PBE gives ordered Sc0.4In0.2Al0.2Ga0.2N (Cm) (+3% biaxial strain parallel to (001)) a calculated lowest direct band-gap energy E_dir of 1.841 eV.
GW (G0W0@PBE) predicts that NaBiTi2O6 (bismuth sodium titanate) (Cmm2) (4 GPa) has a calculated lowest direct band-gap energy E_dir of 4.020 eV. In the lab, Bi0.5Na0.5TiO3 (rhombohedral perovskite, R3c) at ambient pressure shows a band gap of 3.3 eV.